* B2AsN (P-4m2), +0.5% biaxial strain in the (001) plane: HISS calculated energy band gap 1.23 eV
* tetragonal RbMgTlF$_{4}$ (No. 107): HSE06 calculated energy band gap 5.35 eV
* tetragonal Sr$_{2}$HfS$_{4}$ (No. 139): HSE06 calculated energy band gap 1.07 eV
* tetragonal Sc$_{8}$Zr$_{2}$ZnHg (No. 139): LDA (VWN) calculated energy band gap 0.00 eV
* WNi2Al3 (P4/mmm): r²SCAN+rVV10 calculated energy band gap 0.00 eV
* rhombohedral HgCd$_{3}$ZnTe$_{5}$ (No. 160): r²SCAN calculated energy band gap 0.63 eV
* rhombohedral HfNbC$_{2}$ (No. 166), under biaxial strain of +3% in the (11$\bar{2}$0) plane, other dimensions fixed: HSEsol calculated energy band gap 0.00 eV
* tetragonal Zn$_{2}$SnSiAs$_{4}$ (No. 121), (001)-plane biaxial strain: +0.8%: HISS calculated energy band gap 1.06 eV
* Ca6SnO8 (Fm-3m), on the lattice of Cd6SnO8: LC-ωPBE calculated energy band gap 10.50 eV
* rhombohedral InAlBi$_{2}$ (No. 160): r²SCAN calculated energy band gap 0.00 eV
* tetragonal ZnS (No. 136): HISS+SOC calculated energy band gap 4.02 eV; vs lab value: ZnS (phase not stated): band gap 3.6 eV (300 K)
* orthorhombic LaZrNO$_{2}$ (No. 24): HISS calculated energy band gap 3.87 eV; vs lab value: LaZrNO2 (Pnma): band gap 2.8 eV
* tetragonal Ba$_{2}$SrNa (No. 99): HSE06 calculated energy band gap 0.00 eV
* orthorhombic CoPdCu (No. 44): PBEsol+DMFT calculated energy band gap 0.00 eV
* cubic Rb$_{2}$MgCdF$_{6}$ (No. 225): HSE06 calculated energy band gap 7.38 eV
* TiNb2Cr (P4/mmm), on the lattice of TiV2Cr: r²SCAN calculated energy band gap 0.00 eV